DFT results

compound  space group  system  lab value  method  remark  result
amorphous In-Ga-Zn-O (In:Ga:Zn = 1:3:6)  -  O atom (bonded to 1 In and 3 Zn; 3.28 Å from the defect) at an O vacancy holding one H (charge +1; as H on metal; the missing O was bonded to 2 Ga and 1 Zn; nearest metals Ga at 1.8 Å, Zn at 2.3 Å, Ga at 2.3 Å, Zn at 3.1 Å and Ga at 3.1 Å)  -  HSE06 on r²SCAN geometries  such values missed their lab check; a learned potential made the glass  ¹⁷O quadrupolar coupling constant C_Q 1.97 MHz
gas-phase negative ion formation via e⁻ + HNC → NH⁻ + C  -  parent molecule: hydrogen isocyanide  -  ωB97M-V//ωB97X-D3(BJ)  not checked against measurements  thermochemical threshold Eth(0 K) 8.82 eV
C2H4 overlayer on the Si-terminated (011) face of IrSi (b < a < c axis setting)  -  surface cell area 1.57 nm²  -  r²SCAN+rVV10//rev-vdW-DF2  not checked against measurements; a forced packing, past saturation; lies above a mixture of thinner and denser layers in rev-vdW-DF2  mean adsorption energy (per adsorbate, negative for favorable adsorption) at a surface density of 5.7 nm⁻² -1.26 eV
dried amorphous SiO2 surface with strained, exposed Si and a free OH density of 1.4 nm⁻²  -  surface Si atom (bonded to 3 O, and to O of the adsorbate; 1.0 Å below the adsorbate-free surface's top heavy atom) beside reacted benzaldehyde (inserted into a surface Si-O bond), surface coverage 0.69 nm⁻²  -  r²SCAN on r²SCAN+rVV10 geometries  one small patch, and a learned potential made the glass; the surface is metastable, as it has a lower form; other products may be lower  atoms-in-molecules (AIM) charge on Si in the ground state 3.22 e; net Bader charge of the core-ionized silicon atom, core-hole charge included 3.45 e
rearranged form of amorphous InGaZnO4 with OH, after replacing 3.4 OH per nm² by Cl  -  reaction OH(surface) + HCl(g) → Cl(surface) + H2O(g), 1.16 nm² cell  -  HSE06//r²SCAN+rVV10  not checked against measurements; a rebuilt layer, which a real surface needn't reach; one patch of a glass that a learned potential made  mean energy of reaction for building up this coverage from zero -0.70 eV; average reaction energy from 1.7 per nm² to this coverage -0.58 eV
gas-phase reaction SiH3(iPr-amd) → SiH3 + iPr-amd  -  iPr-amd: N,N'-diisopropylacetamidinato  -  ωB97M-V//PBE0-D3(BJ)  not checked against measurements  bond dissociation enthalpy at 298 K 385.7 kJ mol⁻¹; Gibbs energy change on reaction at 298 K and 1 bar 331 kJ mol⁻¹; Gibbs energy change on reaction at 500 K and 1 bar 293 kJ mol⁻¹; Gibbs energy change on reaction at 700 K and 1 bar 255 kJ mol⁻¹
otherwise H-covered Si(001)-2×1, with one As atom in the nearest like top site that isn't bonded to the site  -  reaction SiHCl3(g) → SiHCl2* + Cl* (dissociative adsorption) at the two atoms of one dimer (bare Si and bare Si), no H on As, 2.36 nm² cell  -  HSE06-D3(BJ)//r²SCAN+rVV10  not checked against measurements  energy of adsorption before reaction, with negative values for bound states -0.54 eV; reaction energy ΔE, separated reactants → product -2.65 eV
gaseous Mo(PH3)  -  name: (phosphine)molybdenum  -  B2GP-PLYP-D3(BJ)//ωB97X-D3(BJ)  not checked against measurements; a species has a lower, rearranged form  VIE 5.51 eV; adiabatic ionization energy 5.46 eV; vertical electron affinity 0.27 eV
Rh(C2H4)(PF3)2/Rh(111) adsorption system  -  -  -  r²SCAN+rVV10//rev-vdW-DF2  the same calculation in rev-vdW-DF2 missed its lab check; the slab's lower magnetic state isn't used  formation energy relative to Rh(s), CH4(g), HF(g), PH3(g) and H2(g) -4.51 eV
AlH(CH3)2F_ads → Al(CH3)2F_ads + H_ads on aluminum-terminated Al3Ti(110)  -  -  -  rev-vdW-DF2  this method puts whole depositions too far uphill  ΔrE for separately adsorbed species -0.05 eV
gas-phase reaction InMe2(OiPr) + H2O → InMe(OH)(OiPr) + CH4  -  -  -  transition-state theory on ωB97M-V//PBE0-D3(BJ)  not checked against measurements; the barrier from the reactants' complex may be much higher  log10 of the pseudo-first-order rate constant in s⁻¹ at 100 Pa of co-reactant and 200 °C -4.6; log10 of the pseudo-first-order rate constant in s⁻¹ at 100 Pa of co-reactant and 300 °C -3.4; log10 of the pseudo-first-order rate constant in s⁻¹ at 100 Pa of co-reactant and 400 °C -2.6
amorphous HfO2 surface at a coverage of 6.7 OH per nm²  -  Si atom (in Cl3Si; bonded to 3 Cl, and to O of the surface) of reacted SiCl4 (split into Cl3Si (on O) and Cl (on Hf)), surface coverage 0.84 nm⁻²  -  r²SCAN ΔSCF on r²SCAN+rVV10 geometries  its lab check passed, but had no case like this; one small patch, and a learned potential made the glass; other products may be lower  EB(Si 2p3/2) (adsorbate-free surface E_vac = 0, calibrated to one experimental line) 108.03 eV
aqueous cleavage of the Ge-H bond of GeH(GeH3)2-H (a cluster model of germanium) by water (helped by ethylenediamine)  -  explicit solvation by 3 further H2O, 1 mol dm⁻³ etchant, by an associative mechanism  -  ωB97M-V/SMD//B3LYP-D4  this method missed its lab check; rough, as its top isn't a saddle; ωB97M-V's barriers for Ge and SiGe are far above those from measured etch rates  activation free energy at 25 °C (largest rise from the reactants or any earlier minimum) 148.6 kJ mol⁻¹; lg(k/s⁻¹) per bond from Eyring theory at 25 °C and c(etchant) = 1 mol/L -13.2; dilute-limit log k at 25 °C (k = second-order Eyring rate constant per bond in M⁻¹ s⁻¹) -13.2
an adatom of Ru on free-standing monolayer h-BN  -  -  -  r²SCAN+rVV10  such values missed their lab check  (+/0) level relative to the valence band maximum 0.66 eV; CTL (+1/0) w.r.t. vacuum -5.39 eV; (0/-) level relative to the valence band maximum 4.10 eV; CTL (0/-1) w.r.t. vacuum -1.94 eV
the gas-phase dissociative electron attachment e⁻ + PH2(OMe) → PH(OMe) + H⁻  -  -  -  r²SCAN-D4//ωB97X-D3(BJ)  not checked against measurements  thermochemical threshold Eth(0 K) 2.47 eV
Be-substituted InAs (F-43m, 3.7% Be occupancy on the In site, 6.6×10²⁰ cm⁻³)  -  periodically arranged neutral impurities, cell dimensions from r2SCAN+rVV10 for the undoped crystal, no spin-orbit interaction  -  LAK on r²SCAN geometries  not checked against measurements  free-hole count per dopant 1
gaseous TaEtCl  -  name: chloro(ethyl)tantalum  -  binary-encounter-Bethe (BEB) theory on Hartree-Fock orbitals with an ωB97M-V threshold  not checked against measurements; Hartree-Fock's electronic state may differ from DFT's; a ground state's spin is unsure  total EI cross section (8 eV) 0.115 Å²; total EI cross section (10 eV) 0.698 Å²; total EI cross section (12 eV) 1.51 Å²; total EI cross section (15 eV) 3.21 Å²; total EI cross section (20 eV) 6.42 Å²; total EI cross section (30 eV) 10.5 Å²
θ-TaN  #187  -  a = 2.94, c = 2.89 Å (single crystal, single-crystal XRD)  RPBE  -  length of lattice vector a 2.964 Å; lattice parameter c 2.913 Å
NiCl2 (10-14)  -  reaction Ni(Me2amd)* + Cl* + H(Me2amd)(g) → Ni(Me2amd)2* + HCl(g) (Me2amd = N,N'-dimethylacetamidinate) at a top Ni atom (originally bonded to 5 Cl), 1.44 nm² surface cell  -  r²SCAN+rVV10  not checked against measurements  ligand uptake energy (negative = exothermic) 0.29 eV
Al(CH3)3F_ads → Al(CH3)3_ads + F_ads on aluminum-terminated RuAl(100)  -  -  -  r²SCAN+rVV10//rev-vdW-DF2  the same calculation in rev-vdW-DF2 missed its lab check  activation energy (Ea) relative to the adsorbed reactant state 0.59 eV
4H-SiC(0001), with one H on each top Si atom, after adsorbing 2.0 HF per nm²  -  0.98 nm² surface cell  -  r²SCAN+rVV10  a rebuilt layer, which a real surface needn't reach; on the hexagonally stacked one of this polytype's two terraces  mean QTAIM (Bader) atomic charge in the starting surface, surface C subsequently bonded to 1 added H -2.89 e; mean atoms-in-molecules (AIM) Bader charge after the modification for surface C having 1 added H in its coordination shell -2.19 e; average backbond length to Si before the modification for surface C bound to 1 of the added H (intact backbonds only) 1.883 Å; ⟨d(C–Si)⟩ of the intact back bonds after modification for surface C bonded to 1 of the added H atoms 1.867 Å
In-doped polar orthorhombic HfO2 (Pca2₁) with In on 6.25% of cation sites and charge-compensating vacancies on 1.56% of O sites  -  (001) film with εxx = εyy = -2% in the film plane, one quasirandom Hf30In2O63 supercell, monodomain, index 1 for the long axis, index 3 for the polarization direction relative to fluorite  -  r²SCAN+rVV10  not checked against measurements  d33,f along the film normal -1.50 pm/V
acid-hydrolytic rupture of the Si–N linkage of Si(NH2)3-N(SiH3)2 (a molecular model of silicon nitride) by H3O⁺ in aqueous media  -  explicit solvation by 3 further H2O, 1 mol dm⁻³ etchant, by an associative mechanism  -  LC-ωPBE-D3(BJ)/SMD//B3LYP-D4  this method missed its lab check; the change with temperature is unreliable; probably overstates the barrier, as another protonated group would leave first; ωB97M-V's Si-N barriers are far below those from measured etch rates  lg(k/s⁻¹) per bond from Eyring theory at 80 °C and c(etchant) = 1 mol/L 1.6; lg(k/s⁻¹) per bond from Eyring theory at 160 °C and c(etchant) = 1 mol/L 3.4
gas-phase reaction MoHF5 → MoF5 + H  -  -  -  PBE0-D3(BJ)  -  Mo-L bond length in the reactant (L = leaving ligand, bound through H) 1.656 Å; total Mayer-Wiberg bond order to the leaving ligand 0.81; relaxed force constant of the bond that breaks 235 N/m; Bader charge of the leaving ligand in the reactant -0.12 e; De (frozen fragment geometries) 195 kJ mol⁻¹
NH3/W(110) adsorption system  -  -  -  detailed balance with unit sticking on optB88-vdW//rev-vdW-DF2  the same calculation in rev-vdW-DF2 missed its lab check on binding energies  log10(k_des/s⁻¹) at 200 °C 3.6; log10(k_des/s⁻¹) at 300 °C 5.6; log10(k_des/s⁻¹) at 400 °C 7.0
amorphous HfO2 on amorphous InGaZnO4  -  O atom (bonded to 3 Hf at 2.05 to 2.19 Å; 5.4 Å from the defect's centre; 4.1 Å into the amorphous HfO2 from the interface) at an O vacancy with added 2 F (charge 0; 0.8 Å into the amorphous HfO2 from the interface) in a stack  -  PBEsol ΔSCF on HSE06 geometries  atoms' shifts narrowly missed their lab check; one small model of the interface; includes a wider rearrangement of the stack; atoms move off their sites; the band offset between the layers probably has the wrong sign  O 1s core-level shift with respect to the mean binding energy in the interior of a-InGaZnO4 without the defect -1.10 eV; O 1s core-level shift in the initial-state approximation, relative to the average for atoms inside the amorphous InGaZnO4 in the absence of the defect -1.30 eV; O 1s final-state shift, referenced to the mean peak position in the interior of the pristine amorphous InGaZnO4 0.20 eV
orthorhombic SrPtIn4  #63  after r2SCAN structural relaxation, unit cell with a < c < b  -  r²SCAN  -  ballistic conductance per unit area across the (001) plane 0.402 ×10¹⁵ S/m²; ballistic conductance per unit area across the (100) plane 0.491 ×10¹⁵ S/m²; ballistic conductance per unit area across the (010) plane 0.330 ×10¹⁵ S/m²; ballistic conductance per unit area across the (110) plane 0.481 ×10¹⁵ S/m²; ballistic conductance per unit area across the (101) plane 0.468 ×10¹⁵ S/m²; ballistic conductance per unit area across the (011) plane 0.404 ×10¹⁵ S/m²
ZrO2 with the monoclinic P21/c structure and dual cation substitution by Ga (3.12%) and Nb (3.12%)  -  unstressed, disorder represented by a single Zr30GaNbO64 quasirandom cell  -  r²SCAN+rVV10  not checked against measurements  E − E_Pca2_1 -34.0 meV per formula unit
tetragonal TiPt8  #139  r2SCAN lattice parameters and atomic positions  -  r²SCAN  -  ballistic conductance per unit area across the (001) plane 1.03 ×10¹⁵ S/m²; ballistic conductance per unit area across the (100) plane 0.956 ×10¹⁵ S/m²; ballistic conductance per unit area across the (110) plane 0.948 ×10¹⁵ S/m²; ballistic conductance per unit area across the (101) plane 1.03 ×10¹⁵ S/m²; ballistic conductance per unit area across the (111) plane 1.02 ×10¹⁵ S/m²
single Ru adatom at a B step (with a triangular microfacet) of Ru(0001), with Zn in every third edge site  -  -  -  transition-state theory on RPBE with PBEsol's prefactor  the same calculation in r2SCAN+rVV10 missed its lab check on barriers; functionals disagree on its spin; the added element's arrangement is assumed  k_hop,down per path (T = 25 °C) 15 s⁻¹; k_hop,down per path (T = 100 °C) 2800 s⁻¹; k_hop,down per path (T = 250 °C) 1.1e+06 s⁻¹; k_hop,down per path (T = 400 °C) 2.9e+07 s⁻¹
all-amorphous Al2O3-on-SiO2 stack  -  interstitial H (charge +1; 4.0 Å into the amorphous Al2O3 from the interface; nearest its centre are H at 0.0 Å, O at 1.0 Å and O at 2.2 Å) in a stack  -  PBEsol on HSE06 geometries  atoms' shifts narrowly missed their lab check; one small model of the interface  defect-induced initial-state Al 2p core-level shift for one atom 2.7 Å from the defect center 0.55 eV; defect-induced initial-state O 1s core-level shift for one atom 2.8 Å from the defect center 0.58 eV; defect-induced initial-state Al 2p core-level shift for one atom 2.9 Å from the defect center 0.45 eV; defect-induced initial-state O 1s core-level shift for one atom 3.0 Å from the defect center 0.56 eV; defect-induced initial-state Al 2p core-level shift for one atom 3.0 Å from the defect center 0.54 eV; defect-induced ΔEB(O 1s) (initial state, averaged over 2 atoms 3.1 Å from the defect center, lower of 2 distinct values there) 0.60 eV
the second transition state in the aqueous cleavage of the In-P bond of InCl2(H2O)-PH2 (a cluster model of InP) by acid hydrolysis with H3O⁺  -  3 further explicit waters, etchant at 1 mol/L, hydrolysis; at this point: In-P breaks  -  ωB97M-V/SMD//B3LYP-D4  -  Wiberg index of the scissile In–P bond to the leaving group 0.09; IAO-derived charge of the indium center 1.34 e; leaving P atom charge (IAO) 0.06 e